Calculated properties

At the PBEsol level, MgCdMo2N4 in P-3m1 shows an electronic DOS in a window of about ±0.2 eV centered on the Fermi energy of 0.091 states/eV per atom. At the r2SCAN level, MgAgSb (magnesium silver antimonide) in #216 shows a compression modulus of 66 GPa. According to PBEsol, In3Na2BrCl4 in #12 has a reciprocal of the direction-averaged inverse hole effective mass of 0.856 m₀, a Voigt–Reuss–Hill shear modulus of 6.07 GPa, a polycrystalline Young's modulus (Hill) of 16.40 GPa, a highest zone-center phonon frequency of the computed cell of 187.7 1/cm, an energy relative to the composition-weighted average of Na2In3Br5 and Na2In3Cl5 in their C2/m forms of -0.172 meV per atom and a Poisson's ratio from the Hill-averaged bulk and shear moduli of 0.351. At the AM05 level, NbAsP in #12 (under +2.4% shear between [001] and [010]) shows a strain energy of 3.288 meV per atom and a σ_shear of 2.626 GPa. At the r2SCAN level, CuCs3F6 in #2 (under 6 GPa) shows a net magnetization of 0.20 μ_B/atom. At the PET-MAD-S 1.6 (machine-learned potential) level, ordered InAs0.8Sb0.2 in #160 (ε_[11-20] = -0.75%, uniaxial) shows a strain energy of 0.338 meV per atom and a uniaxial stress (+ tensile, − compressive) of -0.479 GPa. At the r2SCAN level, B3 beryllium telluride (ε_[110] = -1.5%, uniaxial) (remark: without LO-TO splitting) shows a maximum zone-center phonon frequency (no LO-TO splitting) of 467 1/cm. When BeTe (F-43m) is measured, the highest zone-centre phonon is 461 cm⁻¹ (film, Raman scattering). At the PBEsol level, Mg3ZrTi2N6 in C2/m (remark: doubtful) shows a static relative permittivity of 578.9.